Calculations on HfTa4N5 (space group I4/mmm) (at 3 GPa) with PBE (remark: doubtful) yield a unit cell dimension c of 22.54 Å.
With PBEsol, we obtain for AuAg9In2 (space group P4/mmm) (-1.2% biaxial strain in the (100) plane) a unit cell dimension c of 12.01 Å, a calculated density of 11.24 g/cm^3, a nearest-neighbor distance averaged over all atoms of 2.851 Å, a shortest Au–neighbor distance in the first coordination shell of 2.824 Å, a largest Au–ligand distance in the first coordination shell of 2.932 Å and a perpendicular strain ε_⊥ along the (100) normal of 1.471 %.
Calculations on In₃Ga₂AlAs₆ (space group P4̄m2, #115) (+3.6% axial strain in the [100] direction) with PBEsol yield a unit cell dimension c of 17.34 Å, a calculated density of 5.151 g/cm^3, a nearest-neighbor distance averaged over all atoms of 2.523 Å, a shortest As–neighbor distance in the first coordination shell of 2.477 Å, a largest As–ligand distance in the first coordination shell of 2.639 Å and an average lateral strain of -0.927 %.
Calculations on TaTiC₂ (space group R3̄m, #166) (+1.2% axial strain in the [11̄00] direction) with PBE yield a unit cell dimension c of 15.20 Å, a calculated density of 9.712 g/cm^3, a nearest-neighbor distance averaged over all atoms of 2.201 Å, a shortest Ti–neighbor distance in the first coordination shell of 2.195 Å, a largest Ti–ligand distance in the first coordination shell of 2.212 Å and an average lateral strain of -0.250 %.
With PBEsol, we obtain for TlGaSeTe (space group P4mm) (at 4 GPa) (remark: doubtful) a unit cell dimension c of 7.819 Å, a shortest Se–neighbor distance in the first coordination shell of 2.731 Å and a largest Se–ligand distance in the first coordination shell of 2.731 Å.
Calculations on MnO (space group R-3m) (-2% uniaxial strain along [11-20]) with PBEsol yield a unit cell dimension c of 7.338 Å, a calculated density of 5.690 g/cm^3, a nearest-neighbor distance averaged over all atoms of 2.168 Å, a shortest Mn–neighbor distance in the first coordination shell of 2.168 Å, a largest Mn–ligand distance in the first coordination shell of 2.205 Å and an average lateral strain of 0.770 %. When unstrained MnO (Fm-3m) is measured, the density is 5440 kg/m³ (293 K). When unstrained MnO (rhombohedrally distorted rock salt, R-3m) is measured, a = 3.149, c = 7.591 Å (powder, neutron total scattering).
Calculations on TiNaTeSe (space group R3m, #160) (under an applied pressure of 8 GPa) with PBEsol (remark: doubtful) yield a unit cell dimension c of 21.38 Å.
Calculations on ordered W₀.₅Mo₀.₅O₃ (space group P4/n, #85) (-1.5% axial strain in the [100] direction) with PBE yield a unit cell dimension c of 8.185 Å, a calculated density of 5.558 g/cm^3, a nearest-neighbor distance averaged over all atoms of 1.819 Å, a shortest W–neighbor distance in the first coordination shell of 1.747 Å, a largest W–ligand distance in the first coordination shell of 1.917 Å and an average lateral strain of 0.146 %.
Calculations on ordered NaCl₀.₇₅Br₀.₂₅ (space group I4/mmm, #139) (ε_biax = +0.75% in the (100) plane) with PBE yield a unit cell dimension c of 11.62 Å, a calculated density of 2.370 g/cm^3, a nearest-neighbor distance averaged over all atoms of 2.856 Å, a shortest Cl–neighbor distance in the first coordination shell of 2.815 Å, a largest Cl–ligand distance in the first coordination shell of 2.914 Å and a perpendicular strain ε_⊥ along the (100) normal of -0.367 %.
Calculations on tantalum monophosphide (TaP) (space group I4₁md, #109) (-0.8% axial strain in the [100] direction) with r2SCAN yield a unit cell dimension c of 11.44 Å, a calculated density of 11.20 g/cm^3, a nearest-neighbor distance averaged over all atoms of 2.524 Å, a shortest Ta–neighbor distance in the first coordination shell of 2.521 Å, a largest Ta–ligand distance in the first coordination shell of 2.531 Å and an average lateral strain of 0.250 %. Experiment gives unstrained TaP (NbAs type, I41md) a density of 10.9 g/cm³. Experiment gives unstrained TaP (body-centred tetragonal, non-centrosymmetric, I41md) a = 3.32, c = 11.34 Å (single crystal, 300 K, x-ray diffraction).
With PBE, we obtain for Lu₃CuS₃Te₂ (space group P6̄2m, #189) (ε_biax = +3% in the (101̄0) plane) a unit cell dimension c of 4.430 Å, a calculated density of 4.665 g/cm^3, a nearest-neighbor distance averaged over all atoms of 2.492 Å, a shortest Te–neighbor distance in the first coordination shell of 2.937 Å, a largest Te–ligand distance in the first coordination shell of 2.970 Å and a perpendicular strain ε_⊥ along the (101̄0) normal of -3.766 %.
Calculations on CeAlGe (space group I41md) (-1.5% uniaxial strain along [100]) with PBEsol yield a unit cell dimension c of 14.78 Å, a calculated density of 6.182 g/cm^3, a nearest-neighbor distance averaged over all atoms of 2.685 Å, a shortest Al–neighbor distance in the first coordination shell of 2.429 Å, a largest Al–ligand distance in the first coordination shell of 2.442 Å and an average lateral strain of 0.475 %. In the lab, unstrained CeAlGe (body-centred tetragonal, I41md) shows a = 4.29, c = 14.74 Å (powder X-ray diffraction).
Calculations on Pb2ZrTiO6 (space group P4mm) (-1.2% biaxial strain in the (100) plane) with PBE yield a unit cell dimension c of 8.804 Å, a calculated density of 7.671 g/cm^3, a nearest-neighbor distance averaged over all atoms of 2.067 Å, a shortest Pb–neighbor distance in the first coordination shell of 2.497 Å, a largest Pb–ligand distance in the first coordination shell of 2.551 Å and a perpendicular strain ε_⊥ along the (100) normal of 0.925 %.
With LDA, we obtain for RbVNiO₆ (space group Imma, #74) (remark: doubtful) a unit cell dimension c of 9.582 Å.
With PBEsol, we obtain for Ga₃P₂As (space group P4̄m2, #115) (+2.25% axial strain in the [100] direction) a unit cell dimension c of 16.35 Å, a calculated density of 4.527 g/cm^3, a nearest-neighbor distance averaged over all atoms of 2.384 Å, a shortest Ga–neighbor distance in the first coordination shell of 2.366 Å, a largest Ga–ligand distance in the first coordination shell of 2.444 Å and an average lateral strain of -0.518 %.
Calculations on Al2YSc3O9 (space group P3m1) with r2SCAN (remark: doubtful: two programs disagree under PBEsol) yield a unit cell dimension c of 17.08 Å.
With PBE, we obtain for Pt2CuAl (space group P4/mmm) (-1% biaxial strain in the (100) plane) a unit cell dimension c of 3.496 Å, a calculated density of 14.28 g/cm^3, a nearest-neighbor distance averaged over all atoms of 2.641 Å, a shortest Al–neighbor distance in the first coordination shell of 2.641 Å, a largest Al–ligand distance in the first coordination shell of 2.827 Å and a perpendicular strain ε_⊥ along the (100) normal of 1.009 %.
Calculations on CuAu-ordered GaSb₀.₅As₀.₅ (space group P4̄m2, #115) (ε_biax = +0.75% in the (100) plane) with r2SCAN yield a unit cell dimension c of 5.947 Å, a calculated density of 5.364 g/cm^3, a nearest-neighbor distance averaged over all atoms of 2.536 Å, a shortest As–neighbor distance in the first coordination shell of 2.504 Å, a largest As–ligand distance in the first coordination shell of 2.514 Å and a perpendicular strain ε_⊥ along the (100) normal of -0.370 %.
With PBEsol, we obtain for ordered Sc₀.₂₅In₀.₂₅Al₀.₅N (space group P3m1, #156) (ε_biax = -1% in the (101̄0) plane) a unit cell dimension c of 10.53 Å, a calculated density of 4.497 g/cm^3, a nearest-neighbor distance averaged over all atoms of 1.956 Å, a shortest In–neighbor distance in the first coordination shell of 2.085 Å, a largest In–ligand distance in the first coordination shell of 2.192 Å and a perpendicular strain ε_⊥ along the (101̄0) normal of 0.879 %.
Calculations on CoNiSi4 (space group P4/mmm) (-0.75% uniaxial strain along [100]) with PBE yield a unit cell dimension c of 5.392 Å, a calculated density of 4.913 g/cm^3, a nearest-neighbor distance averaged over all atoms of 2.319 Å, a shortest Si–neighbor distance in the first coordination shell of 2.312 Å, a largest Si–ligand distance in the first coordination shell of 2.752 Å and an average lateral strain of 0.223 %.
Calculations on cadmium dichloride (CdCl₂) (space group R3̄m, #166) (+0.75% axial strain in the [11̄00] direction) with PBE+D3(BJ) yield a unit cell dimension c of 17.42 Å, a calculated density of 4.047 g/cm^3, a nearest-neighbor distance averaged over all atoms of 2.653 Å, a shortest Cd–neighbor distance in the first coordination shell of 2.653 Å, a largest Cd–ligand distance in the first coordination shell of 2.664 Å and an average lateral strain of -0.246 %. In the lab, unstrained CdCl2 (CdCl2 type, R-3m) shows c = 17.48 Å. In the lab, unstrained CdCl2 (hexagonal, R-3m) shows a density of 4.05 g/cm³.
With PBEsol, we obtain for argutite (germanium(IV) oxide) (-0.8% axial strain in the [100] direction) a unit cell dimension c of 2.890 Å, a calculated density of 6.161 g/cm^3, a nearest-neighbor distance averaged over all atoms of 1.886 Å, a shortest Ge–neighbor distance in the first coordination shell of 1.886 Å, a largest Ge–ligand distance in the first coordination shell of 1.912 Å and an average lateral strain of 0.266 %. As measured, unstrained GeO2 (P42/mnm) has a = 4.395, c = 2.86 Å (X-ray diffraction). As measured, unstrained GeO2 (tetragonal, P42/mnm) has a density of 6.24 g/cm³.
Calculations on zinc tin nitride (ZnSnN₂) (space group R3m, #160) (ε_biax = +1.5% in the (112̄0) plane) with PBE yield a unit cell dimension c of 16.88 Å, a calculated density of 6.130 g/cm^3, a nearest-neighbor distance averaged over all atoms of 2.076 Å, a shortest N–neighbor distance in the first coordination shell of 2.047 Å, a largest N–ligand distance in the first coordination shell of 2.172 Å and a perpendicular strain ε_⊥ along the (112̄0) normal of -0.948 %.
With PBEsol, we obtain for Cs₂PbSnCl₆ (space group P4/m, #83) (-1% axial strain in the [110] direction) a unit cell dimension c of 5.636 Å, a calculated density of 4.002 g/cm^3, a nearest-neighbor distance averaged over all atoms of 2.927 Å, a shortest Cl–neighbor distance in the first coordination shell of 2.752 Å, a largest Cl–ligand distance in the first coordination shell of 2.835 Å and an average lateral strain of 0.178 %.